Relaxed structures from a DFT study of vanadium (V, which isn't a vacancy) on Cd's site in CdS (F-43m)

They can include metastable forms and reference structures, such as a clean host or a free molecule. Learned potentials proposed many of the starting structures, and made any amorphous part.

A periodic cell (Cd26S27V, charge +3), relaxed in r2SCAN:
54
Lattice="-8.8163 0 8.8163 0 8.8163 8.8163 -8.8163 8.8163 0" pbc="T T T"
Cd -3.025 3.026 0.107
Cd -5.836 5.84 0.082
Cd -5.875 2.943 2.944
Cd -2.946 5.878 2.947
Cd -2.986 0.087 2.99
Cd -0.1 3.018 3.014
Cd -8.727 5.824 2.995
Cd -5.822 8.731 2.994
S -4.405 4.397 4.41
S -7.359 7.359 4.427
S -10.264 10.263 4.427
Cd -5.819 0.086 5.821
Cd -8.719 3.005 5.811
Cd -0.084 5.838 5.833
Cd -3.012 8.727 5.805
Cd -2.94 2.945 5.877
Cd -11.74 5.901 5.89
Cd -5.87 5.873 5.871
Cd -8.811 8.816 5.929
Cd -5.901 11.748 5.895
S -10.285 7.343 7.345
S -7.345 10.285 7.346
S -7.366 4.42 7.366
S -4.424 7.36 7.362
S -13.205 10.261 7.367
S -10.266 13.204 7.366
Cd -5.802 3.014 8.717
Cd -2.982 5.836 8.733
Cd -8.815 5.934 8.815
Cd -11.702 8.816 8.82
Cd -5.929 8.818 8.812
Cd -8.814 11.708 8.818
V -8.811 17.606 8.818
S -16.379 10.078 10.064
S -10.104 16.349 10.1
S -10.266 4.423 10.268
S -7.344 7.344 10.287
S -13.207 7.361 10.272
S -10.285 10.285 10.287
S -4.424 10.261 10.27
S -13.218 13.23 10.295
S -7.36 13.202 10.271
Cd -5.891 5.902 11.74
Cd -8.819 8.818 11.703
Cd -11.737 11.747 11.732
S -10.27 7.363 13.209
S -13.23 10.307 13.22
S -7.364 10.26 13.21
S -16.153 13.233 13.23
S -10.296 13.222 13.224
S -13.219 16.157 13.222
S -13.233 13.233 16.151
S -16.343 16.351 16.346
S -10.057 10.066 16.391

A periodic cell (Cd26S27V, charge +1, atomic moments summing to 1.8 μB), relaxed in r2SCAN with forces of up to 0.15 eV/Å left:
54
Lattice="-8.8163 0 8.8163 0 8.8163 8.8163 -8.8163 8.8163 0" pbc="T T T"
Cd -2.933 2.94 0.028
Cd -5.88 5.887 0.021
Cd -2.933 0.029 2.937
Cd -5.879 2.944 2.939
Cd -0.025 2.943 2.932
Cd -8.791 5.881 2.943
Cd -2.942 5.884 2.942
Cd -5.884 8.81 2.932
S -4.407 4.403 4.409
S -7.348 7.354 4.41
S -10.275 10.279 4.412
Cd -5.878 0.03 5.875
Cd -8.795 2.934 5.889
Cd -2.937 2.946 5.878
Cd -11.753 5.884 5.88
Cd -5.875 5.883 5.874
Cd -0.023 5.887 5.878
Cd -8.815 8.819 5.891
Cd -2.934 8.809 5.883
Cd -5.884 11.759 5.883
S -10.287 7.344 7.344
S -7.345 10.283 7.346
S -7.354 4.413 7.351
S -4.408 7.353 7.351
S -13.22 10.277 7.354
S -10.276 13.221 7.355
Cd -5.886 2.94 8.787
Cd -8.816 5.904 8.815
Cd -2.935 5.887 8.796
Cd -11.741 8.819 8.817
Cd -5.891 8.82 8.816
Cd -8.815 11.743 8.816
V -8.811 17.6 8.82
S -16.294 10.163 10.153
S -10.17 16.275 10.175
S -10.279 4.415 10.281
S -7.344 7.344 10.289
S -13.223 7.353 10.284
S -10.285 10.283 10.287
S -4.41 10.277 10.281
S -13.226 13.219 10.276
S -7.352 13.22 10.28
Cd -8.817 8.819 11.74
Cd -11.751 11.757 11.748
Cd -5.88 5.884 11.751
S -10.282 7.354 13.225
S -13.225 10.287 13.225
S -7.355 10.278 13.222
S -16.17 13.221 13.224
S -10.278 13.216 13.229
S -13.222 16.171 13.224
S -13.222 13.22 16.173
S -10.152 10.155 16.303
S -16.274 16.278 16.275

A periodic cell (Cd26S27V, charge -1, atomic moments summing to 3 μB), relaxed in r2SCAN:
54
Lattice="-8.8163 0 8.8163 0 8.8163 8.8163 -8.8163 8.8163 0" pbc="T T T"
Cd -5.884 5.879 0.016
Cd -8.802 5.88 2.931
Cd -5.864 2.918 2.952
Cd -2.937 5.889 2.953
S -4.405 4.4 4.412
S -7.339 7.34 4.412
S -10.275 10.278 4.401
Cd -8.81 2.969 5.867
Cd -11.762 5.9 5.87
Cd -5.862 5.889 5.881
Cd -8.813 8.818 5.874
Cd -11.76 11.741 5.874
Cd -8.804 14.712 5.91
S -10.285 7.346 7.348
S -7.341 10.278 7.345
S -10.286 13.206 7.346
S -7.338 4.415 7.351
S -4.389 7.349 7.353
S -13.233 10.278 7.358
Cd -11.766 2.97 8.823
Cd -8.816 5.886 8.817
Cd -11.759 8.819 8.819
Cd -5.875 8.817 8.813
Cd -14.725 11.733 8.842
Cd -8.816 11.748 8.816
Cd -11.722 14.713 8.829
S -16.248 10.167 10.2
S -10.167 16.211 10.224
S -10.282 4.415 10.296
S -13.221 7.342 10.293
S -7.344 7.346 10.288
S -10.288 10.278 10.291
S -4.395 10.272 10.282
S -13.226 13.228 10.274
S -7.336 13.191 10.297
Cd -14.716 8.825 11.733
Cd -17.607 11.733 11.724
Cd -11.762 11.76 11.75
Cd -11.712 17.619 11.723
Cd -5.872 5.891 11.759
Cd -8.819 8.816 11.756
S -10.28 7.348 13.242
S -13.233 10.284 13.215
S -7.351 10.273 13.237
S -16.172 13.228 13.222
S -10.295 13.233 13.218
S -13.226 16.19 13.222
Cd -11.751 8.844 14.698
Cd -14.699 11.761 14.687
Cd -14.726 17.618 14.735
S -10.261 10.304 16.19
S -13.231 13.233 16.154
S -16.222 16.209 16.283
V -8.876 8.838 17.571

A periodic cell (Cd26S27V, charge -1, atomic moments summing to 1.9 μB), relaxed in r2SCAN with forces of up to 0.10 eV/Å left:
54
Lattice="-8.8163 0 8.8163 0 8.8163 8.8163 -8.8163 8.8163 0" pbc="T T T"
Cd -5.876 2.936 2.939
Cd -8.819 5.909 2.913
Cd -8.798 11.738 2.938
Cd -5.855 8.81 2.962
S -4.406 4.399 4.41
S -7.343 7.335 4.416
S -10.281 10.272 4.409
Cd -11.759 5.885 5.874
Cd -5.883 5.866 5.887
Cd -8.811 8.814 5.883
Cd -2.963 8.813 5.852
Cd -11.754 11.755 5.879
S -10.283 7.336 7.35
S -4.408 7.337 7.348
S -7.346 10.284 7.349
S -10.283 13.223 7.348
S -7.352 4.376 7.354
S -13.225 10.272 7.351
V -8.824 0.109 8.81
Cd -14.721 5.912 8.814
Cd -8.817 5.871 8.816
Cd -11.75 8.815 8.82
Cd -5.881 8.815 8.812
Cd -14.699 11.733 8.833
Cd -2.943 11.744 8.8
Cd -8.815 11.76 8.817
Cd -11.722 14.731 8.823
S -10.162 16.265 10.175
S -10.278 4.378 10.282
S -13.217 7.337 10.289
S -7.348 7.336 10.284
S -16.191 10.181 10.261
S -10.284 10.284 10.285
S -4.404 10.271 10.284
S -13.219 13.233 10.272
S -7.344 13.22 10.288
Cd -11.748 5.867 11.749
Cd -8.821 8.816 11.748
Cd -11.752 11.769 11.748
Cd -11.719 17.618 11.722
Cd -5.873 5.884 11.756
S -10.285 7.337 13.222
S -13.224 10.311 13.224
S -7.349 10.271 13.227
S -16.173 13.236 13.231
S -10.28 13.234 13.217
S -13.224 16.18 13.224
Cd -8.809 5.917 14.727
Cd -8.833 11.744 14.687
Cd -14.698 11.77 14.698
Cd -14.727 17.619 14.727
S -10.266 10.202 16.182
S -13.231 13.235 16.172
S -16.273 16.267 16.287

A periodic cell (Cd26S27V, atomic moments summing to 2.5 μB), relaxed in r2SCAN:
54
Lattice="-8.8163 0 8.8163 0 8.8163 8.8163 -8.8163 8.8163 0" pbc="T T T"
Cd -5.877 2.938 2.938
Cd -8.821 5.907 2.916
Cd -5.856 8.807 2.961
S -4.406 4.398 4.41
S -7.344 7.334 4.417
S -10.282 10.274 4.409
Cd -11.76 5.887 5.875
Cd -5.883 5.865 5.887
Cd -8.812 8.818 5.882
Cd -2.961 8.811 5.854
Cd -11.754 11.757 5.88
S -10.283 7.338 7.349
S -4.411 7.336 7.348
S -7.345 10.285 7.348
S -10.283 13.223 7.349
S -7.352 4.378 7.355
S -13.225 10.274 7.351
V -8.824 0.099 8.811
Cd -14.72 5.912 8.814
Cd -8.816 5.875 8.815
Cd -2.908 5.913 8.823
Cd -11.751 8.818 8.819
Cd -5.88 8.819 8.813
Cd -14.701 11.734 8.834
Cd -8.815 11.762 8.817
S -10.172 16.254 10.185
S -10.276 4.379 10.281
S -13.216 7.336 10.289
S -7.347 7.338 10.284
S -16.185 10.184 10.266
S -10.285 10.284 10.286
S -4.404 10.274 10.284
S -13.221 13.231 10.274
S -7.345 13.221 10.288
Cd -11.747 5.866 11.748
Cd -8.819 8.819 11.749
Cd -11.754 11.77 11.748
Cd -11.721 17.621 11.723
Cd -5.874 5.886 11.756
Cd -17.615 11.738 11.752
S -10.284 7.336 13.22
S -13.224 10.306 13.224
S -7.348 10.274 13.227
S -16.171 13.234 13.23
S -10.282 13.232 13.22
S -13.224 16.18 13.224
Cd -8.809 5.916 14.725
Cd -8.832 11.744 14.69
Cd -14.698 11.77 14.697
Cd -14.725 17.621 14.726
S -10.271 10.205 16.177
S -13.23 13.233 16.172
S -16.264 16.257 16.277
Cd -11.756 11.744 17.616

A periodic cell (Cd26S27V, charge +2, atomic moments summing to 0.9 μB), relaxed in r2SCAN:
54
Lattice="-8.8163 0 8.8163 0 8.8163 8.8163 -8.8163 8.8163 0" pbc="T T T"
Cd -5.858 5.86 0.045
Cd -2.962 2.971 0.054
Cd -5.879 2.946 2.941
Cd -2.943 5.883 2.942
Cd -2.956 0.052 2.962
Cd -0.048 2.974 2.966
Cd -8.781 5.865 2.957
Cd -5.86 8.776 2.961
S -4.406 4.402 4.41
S -7.359 7.351 4.411
S -10.265 10.273 4.413
Cd -5.855 0.051 5.852
Cd -2.935 2.946 5.877
Cd -8.768 2.969 5.852
Cd -11.75 5.892 5.887
Cd -5.873 5.881 5.875
Cd -0.037 5.87 5.862
Cd -8.813 8.82 5.909
Cd -2.962 8.774 5.851
Cd -5.885 11.753 5.887
S -10.288 7.342 7.345
S -7.343 10.286 7.346
S -7.361 4.41 7.356
S -4.407 7.355 7.359
S -13.221 10.272 7.359
S -10.267 13.22 7.355
Cd -5.857 2.968 8.765
Cd -8.816 5.916 8.815
Cd -2.958 5.859 8.771
Cd -11.726 8.82 8.817
Cd -5.906 8.822 8.814
Cd -8.816 11.733 8.816
V -8.813 17.614 8.819
S -16.309 10.105 10.102
S -10.165 16.327 10.116
S -10.269 4.412 10.278
S -7.342 7.343 10.288
S -13.223 7.356 10.277
S -10.288 10.285 10.287
S -4.409 10.271 10.276
S -13.226 13.219 10.285
S -7.361 13.219 10.28
Cd -5.881 5.894 11.744
Cd -8.819 8.821 11.722
Cd -11.751 11.751 11.742
S -10.272 7.354 13.223
S -13.225 10.289 13.224
S -7.363 10.272 13.222
S -16.156 13.225 13.226
S -10.292 13.219 13.226
S -13.221 16.163 13.224
S -13.222 13.219 16.163
S -16.282 16.327 16.334
S -10.137 10.099 16.355

A periodic cell (Cd63S64V, charge +3), relaxed in r2SCAN:
128
Lattice="-11.755 0 11.755 0 11.755 11.755 -11.755 11.755 0" pbc="T T T"
Cd -5.887 5.887 -0.002
Cd -3.02 3.018 0.1
Cd -8.77 8.77 0.081
Cd -2.991 0.08 2.992
Cd -5.898 2.953 2.954
Cd -0.095 3.012 3.011
Cd -8.803 5.861 2.954
Cd -2.956 5.902 2.955
Cd -11.673 8.76 2.995
Cd -5.861 8.803 2.954
Cd -8.758 11.668 2.999
S -4.404 4.401 4.405
S -7.35 7.346 4.407
S -10.303 10.302 4.421
S -13.205 13.203 4.421
Cd -5.876 -0.001 5.877
Cd -8.803 2.952 5.859
Cd -2.953 2.953 5.897
Cd -5.878 5.876 5.879
Cd -14.692 8.822 5.897
Cd -8.802 8.802 5.897
Cd -2.955 8.803 5.859
Cd -11.752 11.756 5.948
Cd -8.822 14.695 5.899
S -10.295 7.343 7.346
S -7.345 10.293 7.345
S -16.165 13.215 7.346
S -13.217 16.164 7.345
S -7.351 4.401 7.352
S -4.406 7.347 7.35
S -13.231 10.279 7.358
S -10.279 13.231 7.359
Cd -11.663 3.005 8.749
Cd -3.014 11.663 8.745
Cd -8.759 0.081 8.759
Cd -5.858 2.953 8.803
Cd -14.692 5.901 8.819
Cd -8.802 5.899 8.802
Cd -2.953 5.862 8.803
Cd -17.615 8.822 8.82
Cd -11.748 8.826 8.823
Cd -5.898 8.802 8.802
Cd -0.082 8.768 8.767
Cd -8.824 11.749 8.823
Cd -14.687 11.764 8.825
Cd -11.763 14.689 8.824
Cd -5.904 14.696 8.819
Cd -8.823 17.619 8.82
S -10.306 4.42 10.306
S -7.346 7.343 10.295
S -13.233 7.358 10.279
S -16.154 10.279 10.28
S -10.287 10.285 10.287
S -4.422 10.302 10.305
S -19.09 13.202 10.306
S -13.224 13.223 10.287
S -7.36 13.231 10.279
S -16.166 16.164 10.294
S -10.28 16.153 10.28
S -13.206 19.09 10.305
Cd -8.746 3.009 11.662
Cd -8.824 8.826 11.748
Cd -2.988 8.768 11.676
Cd -14.687 14.689 11.748
Cd -5.873 5.884 11.758
Cd -11.756 5.953 11.754
Cd -14.689 8.826 11.763
Cd -17.564 11.755 11.759
Cd -11.756 11.757 11.755
Cd -5.949 11.757 11.752
Cd -8.825 14.69 11.763
Cd -11.756 17.567 11.756
V -11.754 23.497 11.757
S -22.255 13.013 13.01
S -13.028 22.238 13.028
S -13.206 4.422 13.206
S -16.167 7.344 13.217
S -10.28 7.358 13.231
S -19.091 10.302 13.208
S -13.225 10.286 13.224
S -7.357 10.279 13.231
S -16.152 13.231 13.232
S -10.287 13.223 13.224
S -4.421 13.201 13.207
S -19.12 16.146 13.234
S -13.231 16.152 13.232
S -7.345 16.163 13.218
S -16.138 19.127 13.232
S -10.303 19.088 13.207
Cd -8.819 5.902 14.691
Cd -11.764 8.826 14.687
Cd -5.896 8.823 14.691
Cd -14.689 11.749 14.687
Cd -8.825 11.764 14.686
Cd -17.613 14.694 14.691
Cd -11.748 14.689 14.687
Cd -14.691 17.616 14.69
S -19.128 13.236 16.139
S -22.032 16.147 16.145
S -13.233 19.123 16.142
S -16.14 22.034 16.142
S -13.217 7.345 16.166
S -16.168 10.294 16.167
S -10.281 10.279 16.153
S -13.233 13.231 16.152
S -7.345 13.214 16.166
S -16.166 16.167 16.165
S -10.294 16.163 16.167
S -19.1 19.103 16.165
Cd -11.754 5.885 17.638
Cd -8.82 8.823 17.614
Cd -17.638 11.762 17.63
Cd -11.759 11.757 17.562
Cd -14.692 14.694 17.611
Cd -17.634 17.637 17.632
Cd -11.759 17.635 17.632
S -13.209 10.303 19.09
S -16.147 13.237 19.122
S -10.305 13.202 19.091
S -13.235 16.141 19.124
S -19.104 16.169 19.101
S -22.035 19.129 19.127
S -16.166 19.102 19.101
S -19.121 22.033 19.122
S -16.15 16.148 22.031
S -19.13 19.129 22.034
S -22.237 22.239 22.237
S -13.008 13.006 22.261

A periodic cell (Cd63S64V, charge +1, atomic moments summing to 1.8 μB), relaxed in r2SCAN:
128
Lattice="-11.755 0 11.755 0 11.755 11.755 -11.755 11.755 0" pbc="T T T"
Cd -2.93 2.933 0.025
Cd -8.823 8.826 0.022
Cd -2.932 0.025 2.933
Cd -5.882 2.945 2.943
Cd -0.023 2.934 2.93
Cd -8.812 5.875 2.943
Cd -2.943 5.886 2.943
Cd -11.732 8.823 2.934
Cd -5.875 8.816 2.942
Cd -8.826 11.738 2.929
S -4.406 4.407 4.407
S -7.348 7.348 4.407
S -10.292 10.293 4.41
S -13.216 13.218 4.41
Cd -8.812 2.945 5.873
Cd -2.942 2.945 5.882
Cd -11.759 5.878 5.879
Cd -5.877 5.88 5.878
Cd -14.691 8.82 5.882
Cd -8.812 8.816 5.881
Cd -2.943 8.816 5.873
Cd -11.755 11.758 5.9
Cd -8.819 14.695 5.881
S -7.348 4.406 7.348
S -10.289 7.345 7.345
S -4.406 7.348 7.349
S -7.345 10.289 7.346
S -16.164 13.22 7.345
S -13.22 16.165 7.345
S -13.226 10.284 7.35
S -10.283 13.227 7.351
Cd -8.82 0.024 8.82
Cd -11.733 2.93 8.827
Cd -5.872 2.945 8.812
Cd -14.691 5.882 8.819
Cd -8.812 5.885 8.812
Cd -2.942 5.876 8.813
Cd -17.629 8.82 8.819
Cd -11.752 8.822 8.818
Cd -5.881 8.816 8.813
Cd -0.023 8.826 8.822
Cd -2.931 11.738 8.825
Cd -14.692 11.761 8.818
Cd -8.818 11.755 8.819
Cd -11.758 14.695 8.819
Cd -5.881 14.695 8.819
Cd -8.819 17.632 8.819
S -10.293 4.411 10.292
S -7.345 7.345 10.289
S -13.227 7.351 10.283
S -16.16 10.284 10.283
S -10.285 10.286 10.286
S -4.409 10.293 10.293
S -19.1 13.217 10.292
S -13.224 13.224 10.286
S -7.35 13.227 10.284
S -16.164 16.164 10.289
S -10.283 16.16 10.284
S -13.217 19.1 10.293
Cd -8.825 2.932 11.73
Cd -2.931 8.825 11.733
Cd -17.633 5.88 11.751
Cd -11.755 5.905 11.755
Cd -5.878 5.88 11.759
Cd -14.692 8.822 11.758
Cd -8.818 8.822 11.752
Cd -17.61 11.758 11.754
Cd -11.755 11.757 11.755
Cd -5.9 11.758 11.755
Cd -14.691 14.694 11.751
Cd -8.819 14.694 11.759
Cd -11.755 17.613 11.755
V -11.753 23.498 11.757
S -22.164 13.105 13.101
S -13.109 22.156 13.11
S -13.217 4.411 13.218
S -16.165 7.346 13.221
S -10.283 7.351 13.227
S -19.101 10.293 13.218
S -13.224 10.286 13.224
S -7.349 10.283 13.227
S -16.16 13.227 13.226
S -10.285 13.223 13.225
S -4.409 13.217 13.219
S -19.123 16.141 13.217
S -13.226 16.159 13.226
S -7.345 16.164 13.222
S -16.141 19.122 13.219
S -10.292 19.1 13.218
Cd -8.819 5.883 14.69
Cd -11.758 8.822 14.691
Cd -5.88 8.821 14.691
Cd -14.692 11.755 14.691
Cd -8.818 11.761 14.692
Cd -17.63 14.695 14.69
Cd -11.752 14.694 14.691
Cd -14.691 17.631 14.691
S -19.124 13.22 16.141
S -22.047 16.142 16.142
S -13.219 19.121 16.143
S -16.141 22.045 16.143
S -13.221 7.346 16.165
S -16.165 10.29 16.165
S -10.283 10.283 16.16
S -13.227 13.227 16.159
S -7.345 13.22 16.166
S -16.163 16.163 16.163
S -10.289 16.164 16.165
S -19.102 19.101 16.162
Cd -11.75 5.88 17.632
Cd -8.819 8.82 17.628
Cd -17.633 11.763 17.632
Cd -11.755 11.758 17.609
Cd -14.691 14.695 17.629
Cd -17.632 17.635 17.632
Cd -17.632 23.507 17.632
S -13.218 10.294 19.101
S -16.142 13.22 19.124
S -10.292 13.217 19.1
S -13.217 16.14 19.124
S -19.102 16.164 19.103
S -22.046 19.123 19.123
S -16.162 19.101 19.103
S -19.121 22.044 19.121
S -16.142 16.141 22.049
S -19.123 19.123 22.047
S -13.101 13.102 22.167
S -22.155 22.158 22.155

A periodic cell (Cd63S64V, atomic moments summing to 2.5 μB), relaxed in r2SCAN:
128
Lattice="-11.755 0 11.755 0 11.755 11.755 -11.755 11.755 0" pbc="T T T"
Cd -8.819 5.882 2.936
Cd -5.873 8.81 2.938
Cd -11.756 8.861 2.903
Cd -11.738 14.665 2.93
Cd -8.796 11.741 2.961
S -4.405 4.401 4.407
S -7.346 7.342 4.41
S -10.283 10.281 4.417
S -13.217 13.214 4.405
Cd -5.877 5.874 5.878
Cd -14.69 8.824 5.872
Cd -8.817 8.81 5.883
Cd -2.936 8.811 5.876
Cd -11.75 11.755 5.881
Cd -5.878 11.755 5.877
Cd -14.69 14.69 5.875
Cd -8.816 14.699 5.883
S -7.348 4.401 7.35
S -4.407 7.342 7.348
S -13.222 10.283 7.35
S -7.345 10.28 7.349
S -16.163 13.22 7.347
S -10.284 13.224 7.35
S -13.223 16.162 7.347
S -10.287 7.335 7.354
Cd -14.697 5.884 8.814
Cd -8.824 5.863 8.826
Cd -17.639 8.824 8.822
Cd -11.754 8.816 8.818
Cd -5.879 8.811 8.82
Cd -2.964 11.743 8.791
Cd -14.692 11.757 8.818
Cd -8.815 11.755 8.816
Cd -17.636 14.69 8.821
Cd -11.755 14.697 8.818
Cd -5.884 14.7 8.815
Cd -14.689 17.639 8.822
Cd -8.823 17.647 8.823
S -10.294 4.377 10.296
S -13.222 7.34 10.288
S -7.351 7.336 10.288
S -16.161 10.284 10.289
S -10.285 10.283 10.286
S -4.41 10.283 10.286
S -19.106 13.214 10.293
S -13.223 13.223 10.287
S -7.348 13.224 10.285
S -16.164 16.162 10.288
S -10.286 16.163 10.287
S -13.219 19.11 10.291
V -11.769 0.118 11.742
Cd -2.937 14.675 11.741
Cd -11.756 5.871 11.755
Cd -14.693 8.816 11.756
Cd -8.818 8.816 11.754
Cd -20.61 8.863 11.757
Cd -2.895 8.867 11.759
Cd -17.63 11.755 11.76
Cd -11.755 11.756 11.755
Cd -5.88 11.756 11.751
Cd -20.584 14.663 11.774
Cd -14.692 14.696 11.756
Cd -8.817 14.697 11.755
Cd -17.626 17.64 11.763
Cd -11.754 17.639 11.756
S -13.109 22.146 13.121
S -13.214 4.377 13.217
S -16.157 7.335 13.224
S -10.287 7.341 13.223
S -19.095 10.282 13.228
S -13.224 10.283 13.225
S -7.348 10.284 13.222
S -22.06 13.127 13.209
S -16.161 13.224 13.227
S -10.286 13.223 13.224
S -4.402 13.213 13.22
S -19.113 16.152 13.221
S -13.223 16.164 13.224
S -7.344 16.16 13.225
S -16.137 19.13 13.211
S -10.288 19.106 13.223
Cd -14.685 5.863 14.686
Cd -8.815 5.882 14.695
Cd -11.756 8.816 14.692
Cd -5.872 8.824 14.689
Cd -14.695 11.755 14.695
Cd -8.818 11.757 14.692
Cd -17.63 14.698 14.694
Cd -11.755 14.697 14.693
Cd -5.873 14.689 14.69
Cd -14.689 17.646 14.688
Cd -14.651 23.501 14.654
S -13.213 19.128 16.14
S -16.14 22.053 16.14
S -13.222 7.336 16.159
S -16.162 10.28 16.165
S -10.287 10.284 16.161
S -19.098 13.231 16.168
S -13.226 13.225 16.162
S -7.346 13.22 16.164
S -22.044 16.153 16.154
S -16.16 16.174 16.158
S -10.286 16.161 16.166
S -19.101 19.11 16.164
Cd -8.821 8.824 17.638
Cd -11.76 11.756 17.629
Cd -14.696 14.699 17.626
Cd -8.82 14.689 17.636
Cd -23.502 17.642 17.641
Cd -17.634 17.64 17.633
Cd -11.762 17.642 17.625
Cd -17.633 23.504 17.633
S -13.224 10.283 19.1
S -16.169 13.232 19.097
S -10.291 13.213 19.107
S -19.108 16.175 19.107
S -13.224 16.157 19.108
S -22.054 19.132 19.13
S -16.165 19.111 19.101
S -19.125 22.053 19.125
Cd -11.751 8.868 20.616
Cd -11.77 14.675 20.572
Cd -20.612 23.501 20.613
S -13.222 13.155 22.043
S -16.157 16.157 22.043
S -19.127 19.13 22.054
S -22.145 22.147 22.155
Cd -17.641 17.643 23.504

A periodic cell (Cd63S64V, charge +2, atomic moments summing to 0.9 μB), relaxed in r2SCAN:
128
Lattice="-11.755 0 11.755 0 11.755 11.755 -11.755 11.755 0" pbc="T T T"
Cd -2.957 2.961 0.055
Cd -8.802 8.8 0.05
Cd -5.89 2.951 2.949
Cd -8.811 5.87 2.948
Cd -2.946 5.891 2.948
Cd -5.868 8.809 2.948
Cd -2.955 0.052 2.958
Cd -0.053 2.969 2.967
Cd -11.709 8.799 2.957
Cd -8.802 11.705 2.957
S -4.404 4.405 4.406
S -7.35 7.347 4.407
S -10.302 10.295 4.414
S -13.205 13.212 4.415
Cd -5.877 0 5.877
Cd -8.811 2.949 5.867
Cd -2.944 2.949 5.887
Cd -5.878 5.878 5.877
Cd -14.694 8.824 5.889
Cd -8.81 8.809 5.887
Cd -2.946 8.81 5.868
Cd -11.753 11.756 5.925
Cd -8.817 14.691 5.889
S -7.351 4.404 7.349
S -10.294 7.344 7.345
S -4.405 7.347 7.349
S -7.347 10.29 7.345
S -16.163 13.219 7.344
S -13.216 16.164 7.345
S -13.229 10.281 7.355
S -10.28 13.228 7.356
Cd -8.798 0.052 8.795
Cd -11.702 2.967 8.789
Cd -5.866 2.951 8.805
Cd -14.694 5.891 8.821
Cd -8.81 5.89 8.806
Cd -2.945 5.87 8.807
Cd -17.623 8.821 8.82
Cd -11.75 8.824 8.821
Cd -5.889 8.808 8.806
Cd -0.047 8.801 8.798
Cd -2.957 11.704 8.796
Cd -14.69 11.763 8.821
Cd -8.82 11.751 8.822
Cd -11.76 14.691 8.822
Cd -5.887 14.693 8.82
Cd -8.817 17.625 8.822
S -10.304 4.415 10.297
S -7.347 7.344 10.29
S -13.23 7.355 10.281
S -16.157 10.282 10.282
S -10.286 10.286 10.287
S -4.415 10.296 10.296
S -19.095 13.213 10.297
S -13.223 13.223 10.287
S -7.353 13.228 10.282
S -16.163 16.164 10.29
S -10.28 16.155 10.282
S -13.207 19.096 10.296
Cd -8.8 2.96 11.701
Cd -8.82 8.824 11.749
Cd -2.955 8.8 11.704
Cd -14.69 14.691 11.749
Cd -17.633 5.88 11.754
Cd -11.755 5.93 11.754
Cd -5.878 5.88 11.756
Cd -14.691 8.824 11.76
Cd -17.591 11.757 11.755
Cd -11.755 11.757 11.755
Cd -5.92 11.757 11.754
Cd -8.821 14.691 11.761
Cd -11.755 17.589 11.755
V -11.754 23.503 11.756
S -22.191 13.047 13.043
S -13.087 22.213 13.05
S -13.207 4.416 13.213
S -16.164 7.345 13.22
S -10.28 7.355 13.229
S -19.096 10.296 13.214
S -13.224 10.286 13.223
S -7.353 10.281 13.228
S -16.157 13.228 13.228
S -10.286 13.223 13.223
S -4.414 13.212 13.214
S -19.126 16.139 13.22
S -13.229 16.155 13.228
S -7.346 16.164 13.22
S -16.142 19.124 13.221
S -10.302 19.095 13.215
Cd -8.816 5.892 14.688
Cd -11.76 8.824 14.688
Cd -5.886 8.822 14.69
Cd -14.691 11.751 14.688
Cd -8.82 11.763 14.688
Cd -17.625 14.692 14.689
Cd -11.751 14.691 14.688
Cd -14.695 17.623 14.687
S -19.126 13.222 16.139
S -22.036 16.142 16.142
S -13.229 19.125 16.139
S -16.141 22.043 16.14
S -13.217 7.345 16.165
S -16.164 10.29 16.165
S -10.28 10.281 16.155
S -13.23 13.228 16.154
S -7.346 13.219 16.166
S -16.166 16.163 16.163
S -10.294 16.163 16.165
S -19.1 19.102 16.163
Cd -11.751 5.883 17.635
Cd -8.816 8.824 17.621
Cd -17.634 11.759 17.632
Cd -11.757 11.756 17.584
Cd -14.695 14.691 17.62
Cd -17.633 17.635 17.632
Cd -11.76 17.636 17.631
S -13.208 10.296 19.096
S -16.141 13.222 19.125
S -10.304 13.211 19.096
S -13.229 16.139 19.124
S -19.1 16.164 19.103
S -22.037 19.128 19.128
S -16.164 19.101 19.102
S -19.122 22.043 19.124
S -16.14 16.139 22.045
S -19.124 19.125 22.045
S -13.074 13.043 22.225
S -22.178 22.213 22.215

A periodic cell (Cd26S27V, charge +3), relaxed in HSE06 with forces of up to 0.15 eV/Å left:
54
Lattice="-8.8163 0 8.8163 0 8.8163 8.8163 -8.8163 8.8163 0" pbc="T T T"
Cd -3.029 3.029 0.114
Cd -5.833 5.836 0.087
Cd -5.874 2.944 2.943
Cd -2.947 5.877 2.947
Cd -2.985 0.09 2.989
Cd -0.107 3.02 3.017
Cd -8.726 5.824 2.994
Cd -5.815 8.723 3.001
S -4.405 4.398 4.41
S -7.357 7.353 4.417
S -10.268 10.266 4.419
Cd -5.819 0.091 5.822
Cd -8.71 3.012 5.805
Cd -0.088 5.834 5.83
Cd -3.019 8.716 5.799
Cd -2.939 2.945 5.876
Cd -11.742 5.899 5.888
Cd -5.869 5.875 5.87
Cd -8.812 8.818 5.919
Cd -5.898 11.751 5.893
S -10.287 7.342 7.345
S -7.344 10.286 7.346
S -7.359 4.414 7.362
S -4.416 7.354 7.36
S -13.212 10.266 7.362
S -10.271 13.213 7.361
Cd -5.8 3.016 8.711
Cd -2.983 5.834 8.73
Cd -8.815 5.927 8.815
Cd -11.713 8.818 8.82
Cd -5.919 8.819 8.812
Cd -8.815 11.721 8.817
V -8.812 17.615 8.821
S -16.393 10.057 10.052
S -10.076 16.366 10.076
S -10.271 4.418 10.273
S -7.343 7.343 10.288
S -13.215 7.355 10.276
S -10.286 10.285 10.288
S -4.416 10.265 10.273
S -13.219 13.228 10.287
S -7.356 13.211 10.276
Cd -5.888 5.9 11.741
Cd -8.819 8.819 11.712
Cd -11.739 11.749 11.736
S -10.274 7.357 13.216
S -13.229 10.297 13.221
S -7.359 10.265 13.216
S -16.16 13.23 13.228
S -10.288 13.221 13.225
S -13.219 16.164 13.223
S -13.232 13.23 16.159
S -10.046 10.046 16.406
S -16.369 16.367 16.372
